Simulation summary

Q: What does GFN1-xTB (tight binding) give for hexagonal ZrMoS4 (#187) (remark: doubtful: it relaxed to a cell whose proportions differ from the given one's by over 8%)?
A: The computed direct gap Eg,dir is 0.840 eV.

As measured, unstrained CaSi2 (P-3m1) has a volume of 22.25 Å³/atom (diffraction).
Task: estimate the MACE-MPA-0 (machine-learned potential) result for EuGe2-type calcium disilicide (#164) (-0.75% biaxial strain parallel to (11-20)).
Answer: average volume per atom 20.9 Å³ per atom

Q: What does PET-OMat-S (machine-learned potential) give for monoclinic Ba2Ni5Ge4 (#12) (+0.8% biaxial strain parallel to (010))?
A: The strain energy is 1.157 meV atom⁻¹ and the average in-plane normal stress (+ tensile, − compressive) is 1.119 GPa.

Task: estimate the r2SCAN meta-GGA result for La4Y2O9 (C2/m).
Answer: computed band gap 4.23 eV

Q: What does r²SCAN+D3(BJ) give for tetragonal LiSc (#99)?
A: The average volume per atom is 21.5 Å³ per atom.

Task: estimate the r2SCAN meta-GGA result for Cu2SiP2 (Pmmm) (at 10 GPa).
Answer: lattice parameter along the a axis 3.132 Å, b-axis lattice constant 3.716 Å, unit-cell parameter c 5.976 Å, density ρ 5.184 g/cm^3, average nearest-neighbor distance ⟨dNN⟩ 2.291 Å and min. Cu–1NN distance 2.221 Å

As measured, GdOBr (P4/nmm) has a = 3.895, c = 8.116 Å.
Task: estimate the PBE+D3(BJ) result for tetragonal gadolinium oxybromide (#129).
Answer: lattice parameter along the a axis 3.892 Å, unit-cell parameter c 7.932 Å, density ρ 6.997 g/cm^3, average nearest-neighbor distance ⟨dNN⟩ 2.571 Å, min. Br–1NN distance 3.174 Å and maximum first-shell Br–neighbour separation r_max 4.013 Å

Q: What does DFT (PBE) give for hexagonal Ni6AlSn2 (#189)?
A: The K0 is 142 GPa.

Q: What does r²SCAN+rVV10 give for PbAl2HfO6 (P4/mmm)?
A: The average volume per atom is 10.1 Å³ per atom.

Task: estimate the DFT (PBEsol) result for a two-dimensional crystal of TiSnSe4 (biaxial in-plane strain ε = -1%).
Answer: average nearest-neighbor distance ⟨dNN⟩ 2.576 Å, vertical height h between the lowest and highest atoms 3.183 Å, min. Sn–1NN distance 2.680 Å and maximum first-shell Sn–neighbour separation r_max 2.722 Å

Q: What does HSE06@PBE give for a two-dimensional crystal of indium(I) iodide?
A: The E_vac − E_CBM is 2.47 eV.

Q: What does DFT-LDA give for trigonal Ga2AlP3 (#156)?
A: The average volume per atom is 19.8 Å³ per atom.

Task: estimate the r²SCAN+D3(BJ) result for trigonal ordered MgS0.5Se0.5 (#156).
Answer: average volume per atom 24.1 Å³ per atom

Q: What does MACE-MPA-0 (machine-learned potential) give for tetragonal Bi2OTe2 (#129)?
A: The formation energy is -0.55 eV per atom.

Q: What does r2SCAN meta-GGA give for tetragonal CdHg3SeTe3 (#123) (remark: doubtful: it includes the strain energy of another functional's geometry)?
A: The formation energy is -0.13 eV per atom.

Q: What does DFT (PBEsol) give for tetragonal K2TaNbO6 (#123) (under 8 GPa) (remark: doubtful)?
A: The hole effective mass (harmonic mean over directions) is 1.405 m_0.

In experiments on unstrained TiO2 (anatase, I41/amd), the electron mass is 1 m_e (approximate).
Task: estimate the vdW-DF-cx result for TiO2(B) (C2/m) (+1.5% uniaxial strain along [010], other dimensions held).
Answer: effective mass of electrons 2.15 m_0

Q: What does PBE+U give for orthorhombic Mn3Fe9O16 (#25)?
A: The largest on-site spin moment is 4.560 μ_B.

Task: estimate the DFT (PBEsol) result for monoclinic Pt2AuAg (#10) (+1.5% biaxial strain parallel to (001)).
Answer: lattice parameter along the a axis 4.906 Å, b-axis lattice constant 2.827 Å, unit-cell parameter c 4.894 Å, density ρ 18.05 g/cm^3, average nearest-neighbor distance ⟨dNN⟩ 2.823 Å and min. Au–1NN distance 2.823 Å

Q: What does DFT (PBE) give for trigonal Sc2GaN3 (#164) (-2.25% biaxial strain parallel to (0001))?
A: The lattice parameter along the a axis is 3.090 Å, the unit-cell parameter c is 7.664 Å, the density ρ is 5.285 g/cm^3, the average nearest-neighbor distance ⟨dNN⟩ is 2.183 Å, the min. Sc–1NN distance is 2.207 Å and the maximum first-shell Sc–neighbour separation r_max is 2.224 Å.

Q: What does PET-OMat-S (machine-learned potential) give for ScIn2GaN4 (Cmmm) (+0.75% uniaxial strain along [001])?
A: The average volume per atom is 12.0 Å³ per atom.

When unstrained FeCo (ordered CsCl type, Pm-3m) is measured, the ordered moment is 3.05 μB (for Fe, approximate).
Q: What does DFT (PBE) give for hexagonal FeCo (#187) (keeping the FePd lattice)?
A: The DOS within ~0.2 eV of EF is 1.951 states/eV per atom, the mean magnitude of the group velocity on the Fermi surface is 1.765 10⁵ m/s, the spin polarisation near the Fermi level is -82.83 % and the largest on-site spin moment is 2.797 μ_B.

Q: What does HSE06@PBE give for tetragonal CaAl2HfO6 (#121)?
A: The computed direct gap Eg,dir is 4.990 eV.

Q: What does DFT (PBEsol) give for orthorhombic MgHg2ZnTe4 (#25)?
A: The average volume per atom is 32.6 Å³ per atom.

Task: estimate the DFT (PBE) result for cubic LuIn3 (#221) (keeping the LaIn3 lattice).
Answer: Voigt–Reuss–Hill shear modulus 12.66 GPa, E_Hill 33.21 GPa, elastic stiffness c11 46.62 GPa, elastic stiffness c12 20.88 GPa, elastic stiffness c44 12.52 GPa and Hill-averaged Poisson ratio 0.312

Q: What does MACE-MPA-0 (machine-learned potential) give for orthorhombic NiAg2 (#71)?
A: The K0 is 106 GPa.

Q: What does DFT (PBE) give for a two-dimensional crystal of TiMoS2Se2 (remark: doubtful)?
A: The DOS at EF is 0.521 states/eV per atom.

Task: estimate the PBE+D3(BJ) result for WMo2S6 (P3m1) (+1% uniaxial strain along [11-20]) (remark: doubtful).
Answer: effective mass of electrons 0.63 m_0

Task: estimate the DFT (PBEsol) result for Ni4SiGe3 (Pm) (+2% uniaxial strain along [010], other dimensions held) (remark: doubtful).
Answer: strain energy 3.095 meV atom⁻¹

Q: What does DFT-LDA give for tetragonal Sr2ZrTiO6 (#87) (remark: doubtful: it includes the strain energy of another functional's geometry)?
A: The formation energy is -3.63 eV per atom.

Q: What does SevenNet-0 (machine-learned potential) give for NaAg2Br2I (P3m1)?
A: The formation energy is -0.77 eV per atom.

Task: estimate the PW91 result for α-tantalum hemicarbide (#164) (+1% biaxial strain parallel to (0001)).
Answer: DOS within ~0.2 eV of EF 0.248 states/eV per atom, strain energy 4.666 meV atom⁻¹ and average in-plane normal stress (+ tensile, − compressive) 5.219 GPa